Simulation summary

Crystal  Space group  Theory  Theoretical energy band gap [eV]  measured
Mg2Ru2SnGe  P4mm  HSE06  0.00  -
triclinic CsZnVP$_{6}$O$_{18}$  P1  HSE06  3.47  -
cubic Cs$_{2}$TlInF$_{6}$  Fm$\bar{3}$m  r2SCAN  4.60  -
ZnPt2Se3  P-3m1  HSE06  0.00  -
Al2O3  C2/c  HSE06  6.54  Al2O3 (corundum (alpha), R-3c): optical gap = 8.8 eV (300 K, optical spectroscopy)
rhombohedral La$_{4}$N$_{3}$S  R$\bar{3}$m  r2SCAN  0.00  -
orthorhombic Ti$_{2}$PdZn$_{3}$  Cmmm  r2SCAN  0.00  -
BaMgIrO6  P312  HSE06  1.14  -
orthorhombic LiMn$_{4}$O$_{8}$  P2$_{1}$2$_{1}$2$_{1}$  HSE06  2.58  -
C3H8AgN5O2  P21  HSE06  3.50  -
perovskite RbCuF$_{3}$  I4/mcm  HSE06  4.63  -
rhombohedral ZnInF$_{6}$  R$\bar{3}$  HSE06  0.82  -
Hf3Ni3As4  I-43d  r2SCAN  1.02  -
monoclinic ordered CuIn$_{0.5}$Ga$_{0.5}$TeSe  C2  HSE06  0.98  -
triclinic ZnCr$_{2}$VO$_{6}$  P1  HSE06  2.46  -
orthorhombic YRu$_{2}$GaC  Cmcm  r2SCAN  0.00  -